BEEF-vdW gives NbRh3 in Pm-3m an elastic tensor component C33 of 377 GPa, an elastic tensor component C44 of 174 GPa and an elastic tensor component C66 of 174 GPa.

revPBE+D3 predicts that gold (Au) has an elastic tensor component C33 of 193 GPa, an elastic tensor component C44 of 43.2 GPa and an elastic tensor component C66 of 43.2 GPa. When it is measured, the C44 is 41.5 GPa (fcc, single crystal, 298 K, adiabatic).

vdW-DF-cx gives chalcopyrite ZnSiP2 in I-42d an elastic tensor component C33 of 139 GPa, an elastic tensor component C44 of 70.9 GPa and an elastic tensor component C66 of 69.0 GPa.

HSEsol predicts that magnesite (MgCO3) in R-3c has an elastic tensor component C33 of 160 GPa, an elastic tensor component C44 of 59.9 GPa and an elastic tensor component C66 of 96.7 GPa. When MgCO3 (R-3c) is measured, the C33 is 156 GPa (magnesite), the C44 is 59.7 GPa (Brillouin spectroscopy) and the C66 is 93 GPa (Brillouin scattering).

RPBE predicts that orthorhombic perovskite lanthanum gallate has an elastic tensor component C33 of 262 GPa, an elastic tensor component C44 of 81.0 GPa and an elastic tensor component C66 of 91.8 GPa.

revPBE predicts that C15 Cr2Zr has an elastic tensor component C33 of 242 GPa, an elastic tensor component C44 of 58.8 GPa and an elastic tensor component C66 of 58.8 GPa.

optB88-vdW gives tistarite (titanium(III) oxide) an elastic tensor component C33 of 311 GPa, an elastic tensor component C44 of 96.7 GPa and an elastic tensor component C66 of 88.7 GPa.

vdW-DF-cx gives 211 MAX phase AlNb2C an elastic tensor component C33 of 305 GPa, an elastic tensor component C44 of 146 GPa and an elastic tensor component C66 of 114 GPa.

BEEF-vdW predicts that smithsonite (zinc carbonate) has an elastic tensor component C33 of 134 GPa, an elastic tensor component C44 of 33.0 GPa and an elastic tensor component C66 of 57.6 GPa.

LDA predicts that bcc sodium has an elastic tensor component C33 of 10.3 GPa, an elastic tensor component C44 of 7.1 GPa and an elastic tensor component C66 of 7.1 GPa. In the lab, it shows a C44 of 4.3 GPa.

vdW-DF-cx predicts that lithium lutetium fluoride (LiLuF4) in I41/a, No. 88 has an elastic tensor component C33 of 170 GPa, an elastic tensor component C44 of 39.4 GPa and an elastic tensor component C66 of 19.5 GPa.

r2SCAN+D3 predicts that cubic Laves phase lanthanum dialuminide has an elastic tensor component C33 of 152 GPa, an elastic tensor component C44 of 44.6 GPa and an elastic tensor component C66 of 44.6 GPa.

vdW-DF3-opt2 gives Be in P63/mmc an elastic tensor component C33 of 385 GPa, an elastic tensor component C44 of 167 GPa and an elastic tensor component C66 of 142 GPa. In experiments on it, the C33 is 336.4 GPa (hcp, single crystal), the C44 is 166.2 GPa (hcp, single crystal, lowest temperature with data) and the C66 is 132.8 GPa.

LAK predicts that Bi2MnTe4 in R-3m has an elastic tensor component C33 of 29.3 GPa, an elastic tensor component C44 of 9.3 GPa and an elastic tensor component C66 of 14.0 GPa.

vdW-DF2 predicts that aluminum nitride (AlN) has an elastic tensor component C33 of 368 GPa, an elastic tensor component C44 of 117 GPa and an elastic tensor component C66 of 133 GPa. Experimentally, it has a C33 of 390 GPa (wurtzite, 300 K), a C44 of 118 GPa (hexagonal, single crystal, 298 K) and a C66 of 135 GPa (wurtzite, 300 K).

r2SCAN+D4 gives pyrochlore ytterbium titanate an elastic tensor component C33 of 371 GPa, an elastic tensor component C44 of 105 GPa and an elastic tensor component C66 of 105 GPa.

optB88-vdW gives hcp magnesium in P63/mmc, No. 194 an elastic tensor component C33 of 56.4 GPa, an elastic tensor component C44 of 16.1 GPa and an elastic tensor component C66 of 16.5 GPa. As measured, it has a C33 of 61.5 GPa (single crystal), a C44 of 16.4 GPa (hcp, single crystal, 300 K) and a C66 of 16.8 GPa (hcp, single crystal).

BLYP predicts that otavite (CdCO3) in R-3c has an elastic tensor component C33 of 90.2 GPa, an elastic tensor component C44 of 27.2 GPa and an elastic tensor component C66 of 38.1 GPa.

r²SCAN gives cerium monosulfide (CeS) in Fm-3m, No. 225 an elastic tensor component C33 of 196 GPa, an elastic tensor component C44 of 26.8 GPa and an elastic tensor component C66 of 26.8 GPa.

PBE0 predicts that YGG (yttrium gallium garnet) has an elastic tensor component C33 of 287 GPa, an elastic tensor component C44 of 95.4 GPa and an elastic tensor component C66 of 95.4 GPa. Experimentally, it has a C44 of 95.5 GPa (garnet, single crystal, 300 K).

PBEsol predicts that BeTe in F-43m has an elastic tensor component C33 of 100 GPa, an elastic tensor component C44 of 50.5 GPa and an elastic tensor component C66 of 50.5 GPa.

AM05 predicts that rock-salt NaCl in Fm-3m has an elastic tensor component C33 of 45.9 GPa, an elastic tensor component C44 of 11.9 GPa and an elastic tensor component C66 of 11.9 GPa. When it is measured, the C44 is 12.8 GPa (293 K) and the C66 is 12.8 GPa (single crystal).

vdW-DF2 predicts that beta-iron monoboride has an elastic tensor component C33 of 426 GPa, an elastic tensor component C44 of 176 GPa and an elastic tensor component C66 of 151 GPa.

HSE06 gives orthorhombic gadolinium aluminate an elastic tensor component C33 of 394 GPa, an elastic tensor component C44 of 147 GPa and an elastic tensor component C66 of 162 GPa.